DFT results

As measured, Ni2MnGa (Fm-3m) has a formation enthalpy of -119 kJ/mol (give or take 0.04, by high-temperature direct reaction calorimetry). Within RPBE, Ni2MnGa (Fm-3m) is found to have a formation enthalpy of -0.3 eV per atom. Experiment gives Zn2In2S5 (R3m) a volume of 22.00 Å³/atom (diffraction). Zn2In2S5 (R3m) was studied in optB88-vdW, where its V/N equals 23 Å3/atom. Within SCAN, Ba5Nb4O15 (P-3m1) is found to have a formation enthalpy of -3.2 eV per atom. When Pd3P2S8 (P-3m1) is measured, the volume is 22.54 Å³/atom (diffraction). Pd3P2S8 (P-3m1) was studied in r2SCAN+D4, where its V/N equals 23 Å3/atom. MnSiO3 (P21/c) was studied in r2SCAN0, where its a-axis length equals 9.551 Å, its length of lattice vector b equals 9.185 Å, its length of lattice vector c equals 5.299 Å and its β angle equals 102.82 deg. Experiment gives B4C (R-3m) a shear modulus of 185 GPa (rhombohedral), a Young's modulus of 448 GPa (rhombohedral) and a Poisson's ratio of 0.17 (ceramic, hot pressed). rhombohedral B4C (R-3m) was studied in PBE+D3, where its rigidity modulus μ of the isotropic aggregate equals 178 GPa, its Young's modulus (isotropic average) equals 426 GPa, its Poisson's ratio (polycrystalline average) equals 0.194, its C11 equals 509 GPa, its C12 equals 121 GPa and its C13 equals 74.6 GPa. In experiments on CaGeO3 (Pnma), the bulk modulus is 194 GPa (GdFeO3-type perovskite, isothermal, from high-pressure compression). Within PBE0, CaGeO3 perovskite (Pnma) is found to have an incompressibility of 202 GPa. Experimentally, YbSe (Fm-3m) has a volume of 22.67 Å³/atom (diffraction). Within optB88-vdW, NaCl-type YbSe is found to have a V/N of 25 Å3/atom. In the lab, OsP2 (Pnnm) shows a volume of 14.64 Å³/atom (diffraction). marcasite-type OsP2 (Pnnm) was studied in LAK, where its V/N equals 15 Å3/atom. Experiment gives SrGeO3 (Pm-3m) a static permittivity of 100 (perovskite, approximate, powder compact, capacitance at 100 kHz, decompressed high-pressure phase, far-IR reflectivity and capacitance). cubic perovskite SrGeO3 was studied in PBEsol, where its static relative permittivity equals 23. In experiments on Co (P63/mmc), a = 2.507, c = 4.072 Å (hcp, 298 K). α-Co (P63/mmc) was studied in HSE06, where its a-axis length equals 2.499 Å and its length of lattice vector c equals 4.468 Å. Experimentally, In2MgS4 (Fd-3m) has a volume of 21.80 Å³/atom (diffraction). inverse spinel In2MgS4 (Imma) was studied in r2SCAN+D3, where its V/N equals 22 Å3/atom.